Crystal & Space group & Case & Theory & Volume [Å³ per atom] & measured \\
\hline
Sc2RuIn & Fm-3m & - & GGA-PBE & 19 & Sc2RuIn (P4/mmm): volume = 19.23 Å³/atom (293 K, diffraction) \\
RbF$_3$ & I4$_1$/amd & - & r2SCAN+rVV10 & 17 & - \\
Ra$_3$Pd$_2$AgHg$_3$ & P$\bar{6}$2m & - & r2SCAN meta-GGA & 30 & - \\
BaAu$_2$Al$_2$ & I4/mmm & - & r2SCAN meta-GGA & 23 & - \\
Mg$_3$Ga$_4$Se$_6$S$_3$ & P$\bar{3}$m1 & - & r2SCAN+rVV10 & 22 & - \\
InCl & P6$_3$mc & - & r2SCAN meta-GGA & 36 & InCl (P213): volume = 29.56 Å³/atom (diffraction) \\
NaGeSbTe3 & P3m1 & - & r2SCAN+rVV10 & 30 & - \\
MnRuAl$_2$ & P4/mmm & - & r2SCAN meta-GGA & 14 & - \\
GeSeS & Pmmn & - & r2SCAN+rVV10 & 24 & - \\
monoclinic Ga3IrSeS2 & Cm & - & r2SCAN+rVV10 & 19 & - \\
Li2Ag5F & R-3m & - & r2SCAN+rVV10 & 14 & - \\
LuZn2 & Imma & - & r2SCAN meta-GGA & 18 & - \\
ZrCuGe & P6$_3$/mmc & - & r2SCAN meta-GGA & 16 & - \\
Zr3Nb2Ge3B & P63/mcm & - & r2SCAN meta-GGA & 17 & - \\
Li$_2$BeB & R3m & - & r2SCAN meta-GGA & 11 & - \\
NbS2Cl2 & C2/c & - & r2SCAN+rVV10 & 22 & NbS2Cl2 (C2/m): volume = 21.75 Å³/atom (diffraction) \\
Y$_3$Tc$_3$Ga$_8$ & Immm & - & r2SCAN meta-GGA & 18 & - \\
BaIrB & Cmce & - & r2SCAN meta-GGA & 22 & - \\
MgGeN$_2$ & I$\bar{4}$2d & - & r2SCAN meta-GGA & 12 & - \\
LaCrF6 & R-3 & - & GGA-PBEsol & 12 & - \\
HgI$_4$ & C2/c & nonmagnetic calculation & r2SCAN+rVV10 & 42 & - \\
Hg$_3$RhSe$_2$F$_5$ & C2/m & - & r2SCAN+D4 & 17 & - \\
NaBiO3 & Pm-3m & - & r2SCAN meta-GGA & 14 & NaBiO3 (R-3): volume = 14.31 Å³/atom (diffraction) \\
BaTl$_6$ & R$\bar{3}$m & - & r2SCAN meta-GGA & 32 & - \\
RaBaBi & I4/mmm & - & r2SCAN+rVV10 & 47 & - \\
Sc3Nb2Sn3B & P63/mcm & - & r2SCAN meta-GGA & 19 & - \\
ThIr2Zn2 & I4/mmm & - & r2SCAN meta-GGA & 18 & - \\
Si(OH)F$_3$ & P$\bar{1}$ & - & r2SCAN+rVV10 & 9 & - \\
ScBC & P6$_3$/mmc & - & r2SCAN+rVV10 & 9 & - \\
LuMg$_2$Zn$_4$ & I4/mmm & - & GGA-PBE & 18 & - \\
Hf$_2$NCl$_2$ & P$\bar{3}$m1 & - & r2SCAN+rVV10 & 17 & - \\
NaLaGeSe4 & P21 & - & r2SCAN meta-GGA & 29 & - \\